DFT results

According to the study of doping limits (r2SCAN, against HSE06's band edges), Zn6PdO8 (Fm-3m) has a p-type doping limit above the valence-band top of 1.00 eV, a n-type doping limit below the conduction-band bottom of 1.19 eV and a lower doping limit of 1.00 eV.
According to GLLB-SC, LiIn5Se4S4 (F-43m) has a calculated excess of the least direct gap over the band gap in GLLB-SC of 0.10 eV.
According to r2SCAN meta-GGA, Na2GeO3 (C2/m) has a volume of 10.4 Å³ per atom. Experiment gives Na2GeO3 (Cmc21) a volume of 13.78 Å³/atom (diffraction).
According to an optimally tuned hybrid (PBE-based, with a spin-orbit correction), Mg4TeSe3 (R-3m) has a calculated excess of the least direct gap over the band gap, by the optimally tuned hybrid of 0.99 eV.